First-principles data

C6 Fe1 N6 Si2 (P-3m1, No. 164) was studied in r2SCAN+rVV10 (remark: without LO-TO splitting), where its ω_max(Γ) equals 2264 cm^-1.

In experiments on CO2 (alpha-CO2 (cubic), Pa-3), the highest zone-centre phonon is 2344 cm⁻¹ (film, 65 K, infrared transmission spectroscopy). carbon dioxide (CO2) (R-3c, No. 167) (at 2 GPa) was studied in r2SCAN+D3(BJ) (remark: without LO-TO splitting), where its ω_max(Γ) equals 2421 cm^-1.